{"formula": "SnBi₂Se₂Te₂", "sg": "R3m, #160", "case": "under biaxial strain of +1.6% in the (0001) plane", "xc": "GFN1-xTB (tight binding)", "lowest zone-centre optic mode frequency (negative when imaginary) [cm-1]": 27.23}
{"formula": "intermetallic SrPt₃Zn₂", "sg": "P6/mmm, #191", "xc": "HSE06", "calculated energy band gap [eV]": 0.00}
{"formula": "ScPO₃", "sg": "R3m, #160", "xc": "HSE06+BSE", "Eb (lowest direct exciton) [eV]": 1.052, "energy of the lowest optically active exciton [eV]": 4.048, "refractive index at 589 nm including excitonic effects": 2.026}
{"formula": "Hf₃Ge₃N₈", "sg": "R3̄m, #166", "case": "under biaxial strain of +3% in the (112̄0) plane", "xc": "optB86b-vdW", "calculated energy band gap [eV]": 1.24}
{"formula": "Na₂La₂SeS₃", "sg": "Cm, #8", "xc": "r2SCAN", "density ρ [g/cm3]": 3.937, "average nearest-neighbor distance ⟨dNN⟩ [Å]": 2.933, "unit cell dimension a [Å]": 13.61, "unit-cell parameter b [Å]": 4.260, "unit-cell parameter c [Å]": 7.382, "angle β between the conventional lattice vectors a and c [deg]": 100.4}
{"formula": "Bi3O4Cl", "sg": "P4/mmm", "xc": "BEEF-vdW", "mean atomic volume [Å3/atom]": 18.4, "observed": "Bi3O4Cl (C2/c): volume 18.66 Å³/atom (293 K, diffraction)"}
{"formula": "CsRbO₂ (cesium rubidium oxide)", "sg": "C222₁, #20", "xc": "r2SCAN", "static dielectric constant ε0": 7.4}
{"formula": "zinc blende beryllium selenide", "sg": "F4̄3m, #216", "case": "under biaxial strain of -2.4% in the (111) plane", "xc": "CAM-B3LYP", "calculated direct band gap [eV]": 8.359, "strain energy [meV atom⁻¹]": 15.12, "mean in-plane stress σ∥ (positive = tensile) [GPa]": -5.422, "observed": "unstrained BeSe (zincblende, F-43m): smallest direct gap 5.5 eV (direct gap at zone centre)"}
{"formula": "ZnAl3", "sg": "I4/mmm", "xc": "LDA", "lowest zone-centre optic mode frequency (negative when imaginary) [cm-1]": 132.8}
{"formula": "Ca2LaNbO6", "sg": "I4/m", "xc": "r²SCAN+D3(BJ)-ATM", "highest phonon frequency at q = 0 for the cell used in the calculation [cm-1]": 813.1}
{"formula": "wurtzite cadmium sulphide", "xc": "r2SCAN", "mean atomic volume [Å3/atom]": 25.4, "observed": "volume 25.12 Å³/atom (diffraction)"}
{"formula": "In₂PbBr₆ (indium lead bromide)", "sg": "R3, #146", "xc": "r²SCAN+rVV10", "me* [m0]": 0.98}